First-principles data

| Formula | Space group | System | Method | Remark | Result | experiment |
|---|---|---|---|---|---|---|
| PdTeSe | Pmn2<sub>1</sub>, orthorhombic | - | MACE-MPA-0 (machine-learned potential) | - | volume per atom 24 Å^3/atom | - |
| YMnRuSi<sub>2</sub> | I-4m2, tetragonal | - | GGA-PBEsol | doubtful: it relaxed to a cell whose proportions differ from the given one's by over 8% | volume per atom 16 Å^3/atom | - |
| CuAgZnIn | F-43m, cubic | - | rMGGAC | doubtful | ⟨v<sub>F</sub>⟩ 15.59 10⁵ m/s | - |
| Tl<sub>6</sub>MoO<sub>12</sub> | R-3, rhombohedral | - | HSE06 | - | theoretical bandgap 1.5 eV | - |
| Au<sub>2</sub>InSn<sub>3</sub> | P-4m2, tetragonal | - | r²SCAN | - | formation enthalpy -0.1 eV per atom | - |
| GaAl<sub>2</sub>As<sub>3</sub> | Immm, orthorhombic | - | GGA-PBEsol | - | density of states within about 0.2 eV of the Fermi energy 0.474 states/eV per atom; arithmetic mean of the Voigt and Reuss shear moduli 26.62 GPa; Hill-averaged Young's modulus 72.38 GPa; Voigt-Reuss-Hill Poisson ratio ν<sub>VRH</sub> 0.360; longitudinal sound velocity v<sub>l</sub> (polycrystalline) 4.812 km/s; S-wave velocity of the polycrystalline material 2.253 km/s | - |
| wurtzite InAs | P6<sub>3</sub>mc, hexagonal | -4.5% (0001) biaxial strain, out-of-plane dimension fixed | r2SCAN+D4 | - | total energy per atom referenced to zero strain 57.74 meV atom⁻¹; ⟨σ<sub>∥</sub>⟩ (tension positive) -7.986 GPa | - |
| W<sub>3</sub>Ge<sub>4</sub>Si<sub>2</sub> | C222, orthorhombic | - | SCAN | - | theoretical bandgap 0.0 eV | - |
| Ti<sub>4</sub>ZrV<sub>3</sub>Ge<sub>4</sub> | I-42m, tetragonal | - | GGA-PBEsol | - | S-wave velocity of the polycrystalline material 2.682 km/s; Debye temperature derived from elastic moduli 360.8 K | - |
| ZrWVN<sub>2</sub> | Cc, monoclinic | - | GGA-PBEsol | - | lowest ω<sub>opt</sub>(Γ) (< 0 if imaginary) 140.4 1/cm; λ<sub>e</sub>-ph 0.518; electron MFP at room temperature 3.284 nm | - |
| Ag2ZnSiS4 | I-4 | - | DD-r2SCANH | - | theoretical bandgap 3.3 eV | Ag2ZnSiS4 (Pc): optical gap 3.28 eV (at an unstated temperature, by diffuse reflectance spectroscopy) |
| Eu<sub>2</sub>Co<sub>4</sub>AsP<sub>3</sub> | Amm2, orthorhombic | - | GGA-PBEsol | - | formation enthalpy -1.0 eV per atom | - |